{"compound": "UAsSe", "space_group": "P4/nmm, tetragonal", "method": "r2SCAN", "volume per atom [Å³ per atom]": 23.1, "lab value": "volume = 22.11 Å³/atom (diffraction)"}
{"compound": "MoCu2Se4", "space_group": "I-42m, tetragonal", "method": "LDA", "volume per atom [Å³ per atom]": 21.6}
{"compound": "KLaSeTe", "space_group": "R3m, rhombohedral", "method": "PET-OMat-S (machine-learned potential)", "volume per atom [Å³ per atom]": 36.2}
{"compound": "PtLi2Sr", "space_group": "Cmcm, orthorhombic", "method": "PET-OMat-S (machine-learned potential)", "volume per atom [Å³ per atom]": 22.9}
{"compound": "In3CuAu3Pd2", "space_group": "P-62m, hexagonal", "system": "under 5 GPa pressure", "method": "PET-OMat-S (machine-learned potential)", "volume per atom [Å³ per atom]": 17.3}
{"compound": "InAl7N2P6", "space_group": "Pmm2", "method": "r2SCAN", "volume per atom [Å³ per atom]": 18.1}
{"compound": "Al3Co4Ta", "space_group": "P4/mmm, tetragonal", "method": "HISS", "volume per atom [Å³ per atom]": 11.6}
{"compound": "Ag2GeS3", "space_group": "Cc, monoclinic", "method": "r2SCAN", "volume per atom [Å³ per atom]": 22.2, "lab value": "Ag2GeS3 (Cmc21): volume = 22.06 Å³/atom (diffraction)"}